Task: estimate the r2SCAN result for Pt$_{2}$ScY (P4/mmm, no. 123).
Answer: formation energy -1.28 eV/atom

Q: What does r²SCAN+U give for NiBaF$_{4}$ (Cmc2$_{1}$, no. 36)?
A: The calculated least direct gap is 5.01 eV.

Q: What does r²SCAN+U give for Al$_{2}$Ni$_{4}$Mg$_{9}$O$_{16}$ (P4/mmm, no. 123)?
A: The net magnetic moment is 0.00 μB/atom.

Q: What does r2SCAN give for BaPtBi (P-6m2)?
A: The density is 9.55 g/cm³, the energy above competing phases is -10 meV/atom, the cohesive energy is 4.22 eV/atom and the states at Fermi level is 0.67 per eV per atom.

Task: estimate the r2SCAN result for TlLaCa (Pnma, no. 62) (no spin).
Answer: formation energy -0.45 eV/atom

Task: estimate the r2SCAN result for LaMnPO (P4/nmm).
Answer: volume 18.2 Å³/atom

Task: estimate the HSE06 result for Ag$_{3}$F$_{2}$ (P6$_{3}$/mcm, no. 193).
Answer: net magnetic moment 0.00 μB/atom

Task: estimate the r²SCAN+rVV10 result for AgCsBr$_{3}$ (I4/mmm, no. 139).
Answer: net magnetic moment 0.00 μB/atom

Task: estimate the HSE06 result for KCN (P4mm, no. 99).
Answer: calculated band gap 5.74 eV

Task: estimate the r2SCAN result for Yb3TlH (Pm-3m).
Answer: bulk modulus 42 GPa

Task: estimate the PET-MAD, harmonic (on a structure that the potential relaxed and DFT didn't) result for Na$_{2}$N$_{3}$I (P2$_{1}$/c, no. 14) (element: N).
Answer: lowest optical phonon at Γ (negative if imaginary) by a learned potential 40 cm⁻¹, highest phonon at Γ without the LO shift by a learned potential 2153 cm⁻¹, lowest phonon among the waves that double the cell (negative if imaginary) by a learned potential 31 cm⁻¹, most imaginary phonon (negative, or 0 if there is none) by a learned potential 0 cm⁻¹, top of the phonon spectrum by a learned potential 2206 cm⁻¹ and mean phonon frequency by a learned potential 373 cm⁻¹

Q: What does r2SCAN give for ZnFe$_{3}$ (Cmmm, no. 65)?
A: The formation energy is 0.00 eV/atom.

Task: estimate the r²SCAN+U result for CoCs$_{2}$O$_{3}$ (Cmcm, no. 63).
Answer: formation energy -1.33 eV/atom

Task: estimate the r²SCAN+U+rVV10 result for MoCoTeO$_{6}$ (P2$_{1}$2$_{1}$2, no. 18).
Answer: density 5.44 g/cm³ and energy above competing phases 12 meV/atom

Q: What does r2SCAN give for Ti5Si3 (P63/mcm)?
A: The volume is 15.3 Å³/atom.
As measured, it has a volume of 15.57 Å³/atom (diffraction).

Q: What does PBE give for Sr$_{3}$SbO (Pm-3m, no. 221)?
A: The formation energy is -1.52 eV/atom.

Task: estimate the r²SCAN+U result for FeF$_{2}$ (Imma, no. 74).
Answer: net magnetic moment 0.00 μB/atom
Measurements on FeF2 (amorphous) find a saturation moment per atom of 1.3 μB (film, approximate; saturated at high field, below 21 K, magnetization).

Task: estimate the r²SCAN linear response result for Sr2CrRuO6 (Cmc21) (transition: Curie).
Answer: Curie-Weiss temperature by linear response -1071 K and magnon bandwidth by linear response 236 meV

Task: estimate the r2SCAN result for Co$_{2}$CaP$_{2}$ (I4/mmm, no. 139) (no spin).
Answer: density 5.31 g/cm³, cohesive energy 4.47 eV/atom and states at Fermi level 0.943 per eV per atom

Q: What does PBE give for Ag3SrTa3O10 (Fmm2)?
A: The density is 7.67 g/cm³, the energy above competing phases is 49 meV/atom and the cohesive energy is 5.98 eV/atom.

Q: What does r²SCAN+U give for FeCuLaBaO$_{5}$ (Pmmm, no. 47)?
A: The volume is 13.3 Å³/atom.

Q: What does r²SCAN+rVV10 give for GaOSe (P2$_{1}$, no. 4)?
A: The volume is 20.8 Å³/atom.

Q: What does r2SCAN give for V$_{7}$Li$_{2}$O$_{9}$ (C2/m, no. 12)?
A: The net magnetic moment is 0.00 μB/atom.

Q: What does r2SCAN give for Hf$_{5}$Sc$_{2}$O$_{13}$ (P1, no. 1)?
A: The shear modulus is 88 GPa and the Young's modulus is 232 GPa.